r2SCAN meta-GGA gives Ag2CuSiTe4 (I-42m) (+3% uniaxial strain along [001]) a lattice constant a of 5.861 Å, a lattice constant c of 13.42 Å, a density of 5.892 g/cm³, a mean distance to the nearest neighbour of 2.613 Å, a shortest distance from Si to its first shell of neighbours of 2.556 Å and a longest distance from Si to its first shell of neighbours of 2.556 Å.
vdW-DF3-opt2 gives arsenic monoselenide (AsSe) (R-3m, #166) a volume of 21.7 Å³/atom. In the lab, AsSe (P21/c) shows a volume of 26.63 Å³/atom (diffraction).
DFT (PBEsol) gives orthorhombic beryllium silicon nitride (under biaxial strain of +1.6% in the (001) plane, other dimensions fixed) a computed band gap of 5.00 eV.
HSE06 hybrid DFT gives CuInSiTe4 (I-4, #82) (remark: doubtful) a mean electron effective mass of 0.25 m_e.